PBEsol run on hexagonal Zn3Fe2Ge [P63/mmc] finished: density of states within about 0.4 eV of the Fermi level = 0.584 states/eV per atom, spin polarisation near the Fermi level = -65.02 %, largest spin moment on one atom = 2.491 μB
PBEsol run on PbMgSSe [R-3m] finished: formation energy = -0.9 eV/atom
PBEsol run on Au2In2Sn [P3m1] finished: formation energy = -0.1 eV/atom
LDA run on MnNiSi [P63/mmc] finished: net magnetic moment = 0.6 μB/atom; vs observed: MnNiSi (Pnma): saturation moment per atom 0.8733 μB (saturation magnetization)
PBEsol run on orthorhombic Sn2CoGd [Cmmm] finished: formation energy = -0.5 eV/atom
mTASK run on rhombohedral MnCsF6 [R-3m] (remark: doubtful: the average over energy may be far from the value at the Fermi level itself, and can even change the other way) finished: density of states within about 0.2 eV of the Fermi level = 0.921 states/eV per atom
r2SCAN run on cubic FeSi [Pm-3m], +1% biaxial strain parallel to (111) finished: volume = 10 Å³/atom
OFR2 run on trigonal PbInScCl6 [P312], [0001] axis strained by +1.5%, remaining dimensions unchanged finished: theoretical smallest direct gap = 3.014 eV